PBE run on trigonal lanthanum titanium trioxide (P3m1, #156) finished: net magnetization = 0.20 μB/atom; vs observed: LaTiO3 (phase not stated): saturation moment per atom = 0.0014 μB (polycrystal, 4.2 K, weak ferromagnet, approximate value)
r2SCAN run on orthorhombic zinc silicon nitride finished: calculated smallest direct gap = 3.990 eV
PET-MAD-S 1.6 (machine-learned potential) run on CdZnO2 (P3m1), +3% biaxial strain in the (0001) plane finished: atomic volume = 14.3 Å³ per atom
PBEsol run on rhombohedral Co4GeSi3 (R3, #146), under biaxial strain of +3% in the (0001) plane finished: a-axis lattice constant = 6.459 Å, c lattice constant = 7.569 Å, theoretical density = 7.152 g/cm^3, ⟨dNN⟩ = 2.315 Å, shortest bond length from Co to its first coordination sphere = 2.314 Å, longest Co–neighbour distance in the first coordination sphere = 2.843 Å
r2SCAN run on tetragonal tin monoselenide (P4_2/mmc, #131) finished: theoretical density = 5.432 g/cm^3, ⟨dNN⟩ = 2.808 Å, a-axis lattice constant = 3.840 Å, c lattice constant = 8.194 Å, ⟨d⟩ from the Sn site to its 4 NNs = 2.808 Å; vs observed: SnSe (Pnma): density = 6.179 g/cm³ (273 K)
PBEsol run on TaNb4N5 (P-6m2) finished: lowest q = 0 optical phonon frequency ν_opt (minus sign if imaginary) = 103.6 cm-1
PBE run on WRhCo2 (P4/mmm) finished: theoretical density = 13.33 g/cm^3, ⟨dNN⟩ = 2.601 Å, a-axis lattice constant = 3.726 Å, c lattice constant = 3.632 Å, ⟨d⟩ from the W site to its 12 NNs = 2.612 Å
PBE+D3(BJ) run on CdZnSe2 (P3m1) finished: atomic volume = 26.0 Å³ per atom
RPBE run on LaAs (P63/mmc), started as NiAs type finished: formation energy = -1.37 eV atom⁻¹; vs observed: LaAs (NaCl structure, Fm-3m): formation enthalpy = -73 kcal/mol, or -1.58 eV/atom
PBEsol run on fluorite-type stannic oxide, same cell size and shape as ZrO2 (remark: without LO-TO splitting) finished: maximum zone-center phonon frequency (no LO-TO splitting) = 527 cm-1; vs observed: unstrained SnO2 (rutile, P42/mnm): highest zone-centre phonon = 777 cm⁻¹ (single crystal, B2g mode)
PBEsol run on monoclinic tantala (C2/m, #12), uniaxially strained by +1.6% along [010] finished: calculated bandgap energy = 3.08 eV; vs observed: unstrained Ta2O5 (phase not stated): band gap = 4.0 eV
SevenNet-l3i5+D3(BJ) (machine-learned potential) run on trigonal W4S7Se (P3m1, #156), +3.6% [1-100]/[0001] shear strain finished: strain energy Es = 0.641 meV atom⁻¹, τ = 0.276 GPa
PET-OMat-S (machine-learned potential) run on tetragonal MnPt2Ni9 (P4/mmm, #123) finished: lowest q = 0 optical phonon frequency ν_opt (minus sign if imaginary) = 81.52 cm-1
PBEsol run on monoclinic CoPdNi2Si8 (Cm, #8), under biaxial strain of +0.8% in the (010) plane finished: electronic density of states near the Fermi level (within about 0.4 eV) = 0.228 states/eV per atom, strain energy Es = 1.345 meV atom⁻¹, ⟨σ∥⟩ (tension positive) = 2.078 GPa
r2SCAN run on orthorhombic Hf2TiO6 (Immm, #71) finished: calculated bandgap energy = 2.06 eV
PET-OMat-S (machine-learned potential) run on tetragonal HfTiN2 (P4/mmm, #123), uniaxially strained by -0.8% along [110] finished: strain energy Es = 1.037 meV atom⁻¹, axial stress under uniaxial loading (tensile positive) = -3.877 GPa
MACE-MPA-0 (machine-learned potential) run on MoTaC2 (P-3m1) (remark: without LO-TO splitting) finished: maximum zone-center phonon frequency (no LO-TO splitting) = 620 cm-1
PBE run on NiAuSi4 (P4/mmm), at 1.5 GPa finished: relative volume variation = -1.244 %
PET-OMat-S (machine-learned potential) run on Nb4CrN5 (R-3m) finished: C44 = 143.2 GPa
PBEsol run on tetragonal SnGeTe2 (P4/mmm, #123), under biaxial strain of +2% in the (100) plane (remark: without LO-TO splitting) finished: maximum zone-center phonon frequency (no LO-TO splitting) = 96 cm-1
PBE run on tetragonal BaCaTi2O6 (P4/mmm, #123), under biaxial strain of -0.8% in the (110) plane finished: strain energy Es = 1.878 meV atom⁻¹, ⟨σ∥⟩ (tension positive) = -2.902 GPa
LAK run on orthorhombic Al3PAs2 (Imm2, #44) (remark: doubtful: it includes the strain energy of another functional's geometry) finished: formation energy = -0.64 eV atom⁻¹
PBE+D3(BJ) run on matlockite-type BaFCl, under biaxial strain of +2.4% in the (001) plane finished: atomic volume = 24.0 Å³ per atom; vs observed: unstrained BaFCl (P4/nmm): volume = 23.25 Å³/atom (diffraction)
MACE-MPA-0 (machine-learned potential) run on orthorhombic MnFe2Ni9 (Cmmm, #65), under biaxial strain of +1.6% in the (001) plane finished: strain energy Es = 4.732 meV atom⁻¹, ⟨σ∥⟩ (tension positive) = 4.038 GPa
PBEsol run on tetragonal Cu2InGaSe4 (I-4, #82), under biaxial strain of -1.5% in the (100) plane finished: c lattice constant = 11.21 Å, theoretical density = 5.753 g/cm^3, ⟨dNN⟩ = 2.416 Å, shortest bond length from Se to its first coordination sphere = 2.378 Å, longest Se–neighbour distance in the first coordination sphere = 2.596 Å, strain perpendicular to the (100) plane = 1.921 %
PBE run on tetragonal magnesium metagermanate (I4/mcm, #140), pressurized to 5 GPa (remark: doubtful) finished: hole eff. mass (directional harmonic avg.) = 2.065 mₑ
rSCAN run on monoclinic BaBiO3 (C2/m), +1% uniaxial strain along [010] finished: calculated smallest direct gap = 1.264 eV
LDA run on tetragonal titanium tetrafluoride (I4/mmm, #139) (remark: doubtful: it relaxed to a cell whose proportions differ from the given one's by over 8%) finished: calculated bandgap energy = 2.85 eV
PBE run on 4H-SiC (P63mc), +3.6% biaxial strain in the (0001) plane finished: εs = 11.0; vs observed: unstrained SiC (4H, P63mc): static permittivity = 10.3
LDA run on BiNbBr8 (C2/m) (remark: doubtful) finished: hole eff. mass (directional harmonic avg.) = 0.561 mₑ
HSE06@PBE run on CuAu-ordered GaAlAs2 (P-4m2), +2% biaxial strain in the (001) plane finished: calculated bandgap energy = 1.26 eV
PBE run on cubic tricesium hexafluoroaluminate finished: calculated smallest direct gap = 6.256 eV